Calculated properties

When ZnMg2O3 (I4/mmm, tetragonal) is calculated with rigid-ion Morse (force field), the cell volume per atom is 9 Å^3/atom.
We ran DFT-HSE06 on PtIrFe6Ti8 (I4/mmm, tetragonal) and found that its cell volume per atom is 13 Å^3/atom.
When CoPd5 (R32) is calculated with SevenNet-0 (machine-learned potential), the cell volume per atom is 15 Å^3/atom.
We ran rVV10 on IrTi (Pmma, orthorhombic) and found that its cell volume per atom is 15 Å^3/atom. Experimentally, IrTi (P4/mmm) has a volume of 15.21 Å³/atom (diffraction).
When ordered Nb2W2.5Mo0.5 (P4/mmm, tetragonal) is calculated with DFT-r2SCAN, the cell volume per atom is 17 Å^3/atom.
We ran DFT-r2SCAN on ordered Cd0.25Zn0.75O (P-4m2, tetragonal) and found that its cell volume per atom is 13 Å^3/atom.
When TiTaNbN3 (P3m1) (at 9 GPa) is calculated with LAK, the cell volume per atom is 10 Å^3/atom.
We ran r2SCAN+D3(BJ) on C16H8N2 (P-1) (at 2 GPa) and found that its cell volume per atom is 9 Å^3/atom. Experimentally, C16H8N2 (P-1) at ambient pressure has a volume of 10.40 Å³/atom (293 K, diffraction).